Computed values

In3Hg2Li3SeS7 in P1 was studied in GGA-PBEsol, where its calculated bandgap energy equals 1.29 eV. the Nb6Ta(100) surface in I4/mmm (8.2 Å film) was studied in HISS, where its calculated bandgap energy equals 0.00 eV. Within r²SCAN, the (001) surface of CoCr2Se4 in C2/m (16.3 Å film) is found to have a calculated bandgap energy of 0.00 eV. Within TASK, TiTaSi3C5 in Cm is found to have a calculated bandgap energy of 0.00 eV. Within HISS, a (11-20) film of SrCuAs (about 8 Å thick (on the ordered crystal's own axes), with Sb for the outermost As) is found to have a calculated bandgap energy of 0.31 eV. Ca6SiGeO2 in Fm-3m was studied in HSE12s, where its calculated bandgap energy equals 0.47 eV. Measurements on Ca6SiGeO2 (alloy, Pnma) find a band gap of 0.84 eV (diffuse reflectance). Within LDA, Sc2Mn2CSi2 in I4/mmm is found to have a calculated bandgap energy of 0.00 eV. Within r2SCAN+SOC, Mg3RhCu2 in P4/mmm is found to have a calculated bandgap energy of 0.00 eV. the InRh3Mg2(110) surface in P4/mmm (4.4 Å film) was studied in r²SCAN, where its calculated bandgap energy equals 0.00 eV. Within HSE06, the Cu2USr2S5(010) surface in C2/m (3.9 Å film) is found to have a calculated bandgap energy of 2.50 eV. the Zn2IrMg(100) surface in I4/mmm (3.8 Å film) was studied in GGA-PBEsol, where its calculated bandgap energy equals 0.00 eV. the Pb2O3(001) surface in Pnma (8.8 Å film) was studied in r2SCAN+rVV10, where its calculated bandgap energy equals 1.07 eV. The (110) surface of HfPdCu in I4mm (9.5 Å film) was studied in HSEsol, where its calculated bandgap energy equals 0.00 eV. the MoTaN(110) surface in P4/nmm (8.7 Å film) was studied in HSE06, where its calculated bandgap energy equals 0.00 eV. Within HSE06, CsCuCdSeS in C2/m is found to have a calculated bandgap energy of 2.90 eV. Within PBEsol+DMFT, the InTi3(111) surface in Pm-3m (4.7 Å film) is found to have a calculated bandgap energy of 0.00 eV. Ni4LaGe2 in I4/mcm was studied in r²SCAN, where its calculated bandgap energy equals 0.00 eV. Within HSE12s, the Pd3Rh(100) surface in I4/mmm (3.9 Å film) is found to have a calculated bandgap energy of 0.00 eV. BaMgS2 in Pnma was studied in HSE06, where its calculated bandgap energy equals 3.38 eV. the RuAs3(001) surface in P-1 (19.3 Å film) was studied in GGA-PBEsol, where its calculated bandgap energy equals 0.00 eV. Within HSE06, CdBaOS in P6_3mc is found to have a calculated bandgap energy of 3.13 eV. Within PBEsol+DMFT, RhPSe in P2_13 is found to have a calculated bandgap energy of 1.49 eV. A sheet of KSnFI2 in P21/m (2 layers) was studied in HSE06+D3, where its calculated bandgap energy equals 3.40 eV. Within HSE06, the In4Cu5Ni3(10-10) surface in P-3m1 (7.4 Å film) is found to have a calculated bandgap energy of 0.00 eV.